SiH3Br in Cmc21 was studied in PBEsol+D3(BJ) (remark: without LO-TO splitting), where its top zone-centre optical mode equals 2199 cm⁻¹.
Pt5Mo in P-62m, no. 189 was studied in TM, where its E_form equals -0.2 eV per atom.
Within DFT (r2SCAN), AlTlPAs in Cm, no. 8 is found to have a mh* (harmonic average over directions) of 0.142 m_0.
Within DFT (r2SCAN), GaAl4AsSb4 in Imm2 is found to have an E_form of -0.3 eV per atom.
Fe3PtNi4 in Pmmm (+1% uniaxial strain along [100]) was studied in DFT (PBEsol), where its unit-cell edge length a equals 2.580 Å, its b equals 5.037 Å, its lattice constant c equals 7.065 Å, its crystallographic density Dx equals 10.80 g/cm3, its avg. NN distance rNN equals 2.485 Å and its minimum first-shell coordination distance d_min of Ni equals 2.471 Å.
Within optB88-vdW, In2Ni5Co in I4/mmm, no. 139 is found to have an electronic density of states near the Fermi level (within about 0.2 eV) of 1.101 states/eV per atom, an electron spin polarization in an energy window around EF of -67.47 % and a highest spin magnetic moment among all atomic sites of 1.277 μ_B.
TaSr2NO3 in Immm, no. 71 ((001) biaxial strain, ε = +3%) was studied in hybrid DFT (HSE06), where its distance from nitrogen to the furthest atom in its first coordination sphere equals 2.087 Å and its lattice strain Δd/d0 of the (001) planes equals -1.745 %.
Within EAM (force field), PtAg3 in Pm-3m is found to have an atomic volume of 16 Å³ per atom.
GaAgMgBa in R3m, no. 160 (external pressure of 6 GPa) was studied in v2-sregTM, where its electronic density of states near the Fermi level (within about 0.2 eV) equals 0.615 states/eV per atom and its average vF equals 3.422 10⁵ m/s.
In the lab, Pt3V (I4/mmm) shows a volume of 14.58 Å³/atom (diffraction). Within DFT (PBEsol), D022 Pt3V in I4/mmm, no. 139 is found to have an atomic volume of 14 Å³ per atom.
AlTiN2 in Pmmn, no. 59 was studied in DFT (PBEsol), where its atomic volume equals 10 Å³ per atom.
Ge2Sb2Se5 in Cm, no. 8 (uniaxially strained by +1.5% along [100], zero transverse strain) was studied in HSEsol (remark: doubtful: the cells may differ in a second way, such as a distortion that only some of them made, so their differences needn't come from the stated change), where its theoretical band gap equals 0.3 eV.